crystal & space group & case & measured & functional & remark & result \\
\hline
ZnCuPt₂ & P4/mmm & - & - & DFT-r2SCAN & - & average volume per atom 13.8 A^3/atom \\
Ca3PbSe4 & Pmmm & - & - & an estimate of Ce³⁺'s light (r2SCAN+U ΔSCF and a learned potential's force constants, scaled to measurement) & - & estimated Ce³⁺ 5d→4f emission energy 2.52 eV \\
kesterite-type CZGeSe & - & - & band gap = 1.38 eV (powder, diffuse reflectance); Cu2ZnGeSe4 (tetragonal): density = 5.5 g/cm³ & HSE06+D3 & - & computed smallest direct gap 1.30 eV; computed band gap with SOC 1.23 eV; density 5.71 g/cc; decomposition energy (negative if stable) -13 meV/atom \\
Al₃GaO₆ & P-1 & point defect V_Al⁰, Al-rich & - & DFT-r2SCAN & - & formation energy E_f 12.63 eV \\
V₂Cu₃Bi₄O₁₄ & P-1 & - & - & r2SCAN+U & - & bulk modulus B 58 GPa \\
Ni₃MnZrSc(20-25) surface & R3m & - & - & DFT-r2SCAN & - & surface energy 2.00 J/m² \\
SnCdTl₂S₄ & I-42m & - & - & r2SCAN+rVV10 & - & density 6.28 g/cc; decomposition energy (negative if stable) 7 meV/atom; cohesive energy per atom 3.28 eV per atom \\
Al₄Fe₉La₆As(001) surface & I4/mcm & - & - & DFT-r2SCAN & on the La side of (001), next to La, at a higher saddle than the lowest, with the bond at 1.19 Å & transition-state (TS) energy for N₂ splitting at the r2SCAN level -0.795 eV \\
Sr16Cu7FeO28 & P1 & - & - & r2SCAN+U & - & density 5.39 g/cc; decomposition energy (negative if stable) 7 meV/atom \\
Ga₂ZnSc & P4/mmm & - & - & DFT (LDA) & - & heat of formation -0.54 eV per atom \\
URb₂S₄ & I4/mmm & - & - & r2SCAN+rVV10 & - & density 4.11 g/cc; decomposition energy (negative if stable) 25 meV/atom; cohesive energy per atom 4.34 eV per atom \\
orthorhombic TiGdO₃ & - & double counting: following, kelvin: 600 & - & r2SCAN+DMFT at 600 K, paramagnetic & - & largest long-lived local moment along one axis in paramagnetic DMFT 0.90 Bohr magnetons; maximum instantaneous local moment along a single axis (DMFT) 1.31 Bohr magnetons \\
Ho₃ONSe₂(20-1) surface & C2/m & - & - & DFT-r2SCAN & 4f levels left out & ionization energy 5.10 eV \\
In₂Hg₂S(20-25) surface & R-3m & - & - & r2SCAN+rVV10 & - & surface energy 0.56 J/m² \\
Hf5Sn3 & P63/mcm & (11-22) surface & - & DFT-r2SCAN & - & workfunction 3.95 eV \\
La2Al2Ge & Cmcm & - & - & r2SCAN+rVV10 & - & density 5.24 g/cc; decomposition energy (negative if stable) 5 meV/atom; cohesive energy per atom 4.73 eV per atom; density of states at the Fermi energy 0.40 per eV per atom \\
Cu9Co3B8O24 & P1 & - & - & r2SCAN+U & - & rigidity modulus 44 GPa; elastic modulus 115 GPa \\
Mg3Mo2O9 & P21/m & - & - & a fit to the RPA's screening (on r2SCAN's bands) & - & screening parameter μ 1.31 Å⁻¹ \\
TiCu₂Te₃(100) surface & C2/m & - & - & DFT-r2SCAN & on (100), next to Te & r2SCAN energy of NH₃ fragments coadsorbed on neighboring sites 2.79 eV \\
MnCd₃₁Se₃₂(100) surface & P-1 & - & - & DFT-r2SCAN & - & surface energy 0.30 J/m² \\
Bi₁₂Pt₄Sr & Im-3 & - & - & r2SCAN+rVV10 & - & total magnetic moment per atom 0.00 μ_B/atom \\
La5Sn3C & P63/mcm & (11-21) surface & - & DFT-r2SCAN & - & surface energy 0.80 J/m² \\
Sn16SeS31 & R3m & (10-11) surface & - & DFT-r2SCAN & - & surface energy 0.40 J/m² \\
Sc₆Se₂S & P-31m & - & - & r2SCAN+rVV10 & - & heat of formation -1.25 eV per atom \\